First-principles data

H2Cu3O2F4 (P21/c) by r2SCAN (remark: not the ground state) -> lattice parameter a 5.502 Å, lattice parameter b 4.802 Å, c lattice constant 9.825 Å
NaAgV2O4F4 (P2/c), Zr substituting for V, 1 in 8 by HSE06 -> lattice parameter a 10.42 Å, lattice parameter b 6.005 Å, c lattice constant 5.002 Å, average nearest-neighbor distance at the 5-coordinate dopant site 2.037 Å, volume change per atom 1.463 %
AlB2-type VB2 (P6/mmm), Mo-for-vanadium substitution (Mo_V), 1 in 8 by r2SCAN -> lattice parameter a 2.998 Å, c lattice constant 3.039 Å, average nearest-neighbor distance at the 12-coordinate dopant site 2.331 Å, volume change per atom 1.717 %
La2Y3Pt2 (P-1) by PBEsol -> lattice parameter a 3.726 Å, lattice parameter b 6.501 Å, c lattice constant 8.636 Å, mass density 8.189 g/cc, ⟨d_NN⟩ 2.894 Å, average distance between Pt and its 7 nearest neighbours 2.928 Å
B2 NiMn (Pm-3m), Zn-for-Mn substitution (ZnMn), 12.5% Zn by PBEsol -> lattice parameter a 2.863 Å, average nearest-neighbor distance at the 8-coordinate dopant site 2.497 Å, volume change per atom -0.644 %
Sr2SH2 (P-3m1) by r2SCAN -> lattice parameter a 4.216 Å, c lattice constant 6.888 Å, mass density 3.277 g/cc, ⟨d_NN⟩ 2.614 Å, average distance between Sr and its 4 nearest neighbours 2.569 Å
Ni3In (Pm-3m), Sn substituting for In, 1 in 8 by PBEsol -> lattice parameter a 3.682 Å, average nearest-neighbor distance at the 12-coordinate dopant site 2.596 Å, volume change per atom -0.107 %
PtAu3 (P-6m2), Pd substituting for Pt, 1 in 9 by r2SCAN -> lattice parameter a 2.837 Å, c lattice constant 9.716 Å, average nearest-neighbor distance at the 12-coordinate dopant site 2.862 Å, volume change per atom -0.022 %
1T-TiS2 by r2SCAN+rVV10 -> lattice parameter a 3.410 Å, c lattice constant 5.741 Å [experiment: a = 3.408, c = 5.699 Å (hexagonal layered, powder)]
KGaPo2 (I4/mcm) by HSE06 -> lattice parameter a 8.855 Å, c lattice constant 7.188 Å, mass density 6.208 g/cc, ⟨d_NN⟩ 2.965 Å, shortest interatomic distance 2.755 Å
TaW3S7Te (P3m1), As-for-S substitution (AsS) (site 3 of 7), 1 in 28 by r2SCAN+D3(BJ) -> lattice parameter a 3.256 Å, c lattice constant 25.04 Å, average nearest-neighbor distance at the 3-coordinate dopant site 2.542 Å, volume change per atom 0.045 %
Nb2B3 (C2/c), Al-for-B substitution (AlB) (site 1 of 3), 1 in 30 by r2SCAN -> lattice parameter a 3.322 Å, lattice parameter b 19.67 Å, c lattice constant 3.150 Å, average nearest-neighbor distance at the 3-coordinate dopant site 2.024 Å, volume change per atom 2.046 %
HfCoSi (Pnma), W-for-Hf substitution (WHf), 1 in 8 by r2SCAN -> lattice parameter a 6.299 Å, lattice parameter b 3.769 Å, c lattice constant 7.042 Å, average nearest-neighbor distance at the 16-coordinate dopant site 2.915 Å, volume change per atom -2.004 %
K2YBiS4 (P2/m) by r2SCAN -> lattice parameter a 7.112 Å, lattice parameter b 4.082 Å, c lattice constant 7.694 Å
Zr2InAl (P4/mmm) by r2SCAN -> lattice parameter a 3.075 Å, c lattice constant 8.714 Å
InGa4As5 (Cm), Se-for-As substitution (SeAs) (site 4 of 5), 1 in 15 by r2SCAN -> lattice parameter a 13.53 Å, lattice parameter b 4.103 Å, c lattice constant 9.999 Å, average nearest-neighbor distance at the 4-coordinate dopant site 2.615 Å, volume change per atom 1.753 %
Hf2Zn3 (Cmcm) by r2SCAN -> lattice parameter a 3.204 Å, lattice parameter b 25.60 Å, c lattice constant 4.190 Å, mass density 10.69 g/cc, ⟨d_NN⟩ 2.624 Å, shortest interatomic distance 2.423 Å
Ba6NiCu (P-31c), Au-for-Ni substitution (AuNi), 1 in 4 by r2SCAN -> lattice parameter a 7.884 Å, c lattice constant 15.14 Å, average nearest-neighbor distance at the 6-coordinate dopant site 3.266 Å, volume change per atom 1.317 %
In2HgTe2 (P-1), Cd substituting for In (next to 2 Hg and 4 Te), 1 in 12 by r2SCAN -> lattice parameter a 4.312 Å, lattice parameter b 6.139 Å, c lattice constant 11.74 Å, average nearest-neighbor distance at the 6-coordinate dopant site 2.983 Å, volume change per atom -0.238 %
TaMoN (P4/nmm), Na-for-Mo substitution (NaMo), 1 in 8 by r2SCAN -> lattice parameter a 3.080 Å, c lattice constant 7.843 Å, d_avg (doped site to nearest atom) 2.249 Å, volume change per atom 0.532 %
TiO2-II, Pt-for-Ti substitution (PtTi), 1 in 8 by HSE06 -> lattice parameter a 4.521 Å, lattice parameter b 5.496 Å, c lattice constant 4.919 Å, average nearest-neighbor distance at the 6-coordinate dopant site 1.992 Å, volume change per atom 0.773 %
CsCr5Se8 (C2/m) by r2SCAN -> lattice parameter a 19.04 Å, lattice parameter b 3.694 Å, c lattice constant 9.232 Å
beta-Ti3Au, W-for-Au substitution (WAu), 25% W by r2SCAN -> lattice parameter a 5.089 Å, average nearest-neighbor distance at the 12-coordinate dopant site 2.804 Å, volume change per atom 0.316 %
Ti2Ru (I4/mmm), Ta-for-Ti substitution (TaTi), 1 in 18 by r2SCAN -> lattice parameter a 3.078 Å, c lattice constant 9.642 Å, average nearest-neighbor distance at the 14-coordinate dopant site 2.900 Å, volume change per atom 0.393 %
CoPt4 (C2/m), Al-for-Pt substitution (AlPt), 1 in 24 by r2SCAN -> lattice parameter a 8.662 Å, lattice parameter b 3.882 Å, c lattice constant 6.149 Å, average nearest-neighbor distance at the 12-coordinate dopant site 2.718 Å, volume change per atom -0.595 %
CaAu2Al (Pnma), In-for-Al substitution (InAl), 1 in 8 by r2SCAN -> lattice parameter a 7.534 Å, lattice parameter b 7.130 Å, c lattice constant 6.184 Å, average nearest-neighbor distance at the 6-coordinate dopant site 2.803 Å, volume change per atom 1.664 %
LiBa3Ta2O9 (P-3m1), Zr-for-Ta substitution (ZrTa), 1 in 6 by r2SCAN -> lattice parameter a 5.824 Å, c lattice constant 7.228 Å, average nearest-neighbor distance at the 6-coordinate dopant site 2.089 Å, volume change per atom 1.012 %
Zn2CrAl3O8 (R-3m), Co-for-Cr substitution (CoCr), 1 in 4 by HSE06 (remark: doubtful: the run may have ended in a false, metastable or unconverged electronic or spin state) -> lattice parameter a 5.733 Å, c lattice constant 14.23 Å, average nearest-neighbor distance at the 6-coordinate dopant site 1.986 Å, volume change per atom 0.056 %
WCoNi2 (I4/mmm), Al-for-Ni substitution (AlNi), 1 in 18 by r2SCAN -> lattice parameter a 3.498 Å, c lattice constant 7.574 Å, average nearest-neighbor distance at the 12-coordinate dopant site 2.562 Å, volume change per atom 0.924 %
MgAl2B6 (P6/mmm) by r2SCAN -> lattice parameter a 5.234 Å, c lattice constant 3.285 Å, mass density 3.049 g/cc, ⟨d_NN⟩ 1.948 Å, shortest interatomic distance 1.725 Å
MnCo2Ga4 (P4/mmm) by r2SCAN -> lattice parameter a 4.015 Å, c lattice constant 11.68 Å
VCo7 (P-6m2), Pt substituting for Co (site 2 of 3), 1 in 21 by r2SCAN (remark: doubtful) -> lattice parameter a 5.034 Å, c lattice constant 4.052 Å, average nearest-neighbor distance at the 12-coordinate dopant site 2.552 Å, volume change per atom 2.345 %